[PBE] GaAl2P3 in P3m1, on the lattice of GaAl2As3: calculated VBM–CBM gap = 1.46 eV
[rSCAN] orthorhombic Ta2NbSi6 in C222, shear strain of +6.75% between the [100] and [001] directions: calculated VBM–CBM gap = 0.00 eV
[SCAN] orthorhombic Cd4HgTe5 in Imm2, +1.5% [100] uniaxial strain, lateral dimensions fixed: calculated VBM–CBM gap = 0.44 eV; vs measured: unstrained Cd4HgTe5 (alloy, F-43m): band gap 1.05 eV (300 K, optical transmission)
[PBE0@PBE] monoclinic MgCdZn2Te4 in Cm, (001)-plane biaxial strain: +0.75%: calculated VBM–CBM gap = 2.55 eV
[HSE06] cubic aluminum nitride in Fm-3m: calculated VBM–CBM gap = 6.09 eV; vs measured: AlN (2H, P63mc): band gap 6.2 eV (direct)
[PBE] orthorhombic In2SbAs in Pmm2: calculated VBM–CBM gap = 0.00 eV; vs measured: InAs0.50Sb0.50 (alloy, zinc blende, F-43m): band gap 0.11 eV (film, 5 K, magneto-infrared transmission)
[PBE] orthorhombic CdInAlO4 in Imma, shear strain of +3.38% between the [001] and [100] directions: calculated VBM–CBM gap = 1.40 eV
[HSE06@PBE] RuOS in Pmn21, +1.6% biaxial strain in the (001) plane, other dimensions held: calculated VBM–CBM gap = 2.75 eV
[rSCAN] monoclinic ZrTiGe2Si2 in C2, (001)-plane biaxial strain: +2%: calculated VBM–CBM gap = 0.00 eV
[HSE06@PBE] monoclinic InGa2BN4 in Cm, at p = 20 GPa: calculated VBM–CBM gap = 2.55 eV
[r²SCAN] orthorhombic SnSiO4 in Cmmm: calculated VBM–CBM gap = 3.23 eV
[PBE] In3GaSe3S, sheet: calculated VBM–CBM gap = 1.86 eV
[HSE06] orthorhombic phosphorus pentaselenide in Fdd2: calculated VBM–CBM gap = 1.24 eV
[HSE06@PBE] 1T-PtS2 in P-3m1, -2.4% biaxial strain in the (0001) plane: calculated VBM–CBM gap = 1.14 eV; vs measured: unstrained PtS2 (P-3m1): band gap 0.95 eV (layer-type structure)
[LAK] AlBNP in R3m: calculated VBM–CBM gap = 0.00 eV
[HSE06] wurtzite zinc(II) selenide in P63mc: calculated VBM–CBM gap = 2.55 eV; vs measured: band gap 2.83 eV (wurtzite, 300 K)
[LDA] rhombohedral InAlO3 in R32: calculated VBM–CBM gap = 2.15 eV
[revTPSS] CdSn2O5 in Cmcm: calculated VBM–CBM gap = 0.39 eV
[PBE] monoclinic Hf3Zr3Ge2O16 in C2: calculated VBM–CBM gap = 4.15 eV
[GW (G0W0 from PBE)] orthorhombic MgZnO2 in Pmn21: calculated VBM–CBM gap = 3.33 eV; vs measured: Mg0.5Zn0.5O (alloy): band gap 4.5 eV (film, metastable solid solution)
[r²SCAN] MnB2 in P6/mmm, -3.6% biaxial strain in the (11-20) plane, other dimensions held (remark: not the ground state): calculated VBM–CBM gap = 0.00 eV; vs measured: unstrained MnB2 (P6/mmm): band gap 0 eV (a metal, no gap)
[PBE] orthorhombic NiPdGeSi in Pmn21: calculated VBM–CBM gap = 0.00 eV
[HSE06] wurtzite MgO in P63mc: calculated VBM–CBM gap = 4.98 eV; vs measured: MgO (rocksalt, Fm-3m): band gap 7.77 eV (300 K)
[HSE06@PBE] BiSb3SeTe5 in Cm, +1.2% biaxial strain in the (100) plane (remark: doubtful: the step to a band edge, which was taken from another method's bands, may not hold here): calculated VBM–CBM gap = 0.00 eV
[rSCAN] tetragonal TaWCN in P4/mmm: calculated VBM–CBM gap = 0.00 eV
[PBEsol+D3(BJ)] chalcopyrite cadmium silicon arsenide: calculated VBM–CBM gap = 0.58 eV; vs measured: band gap 1.55 eV (chalcopyrite)
[LAK] monoclinic magnesium metatitanate in C2/c: calculated VBM–CBM gap = 4.04 eV; vs measured: MgTiO3 (geikielite, R-3): band gap 3.7 eV
[mBJ] rhombohedral Sr3MgPtO6 in R-3c: calculated VBM–CBM gap = 3.74 eV
[PBE+D3] hexagonal BaAs2 in P6/mmm, using the BaSi2 cell parameters: calculated VBM–CBM gap = 0.00 eV
[GW (G0W0 from PBE)] WZ gallium(III) arsenide, (0001)-plane biaxial strain: -1.5%: calculated VBM–CBM gap = 1.26 eV; vs measured: unstrained GaAs (phase not stated): band gap 1.4 eV (n+ layer, rounded value)
[HSE06@PBE] tetragonal HfZr3O8 in I-42m: calculated VBM–CBM gap = 6.20 eV
[PBE] La4P2Te3 in P-6m2: calculated VBM–CBM gap = 0.00 eV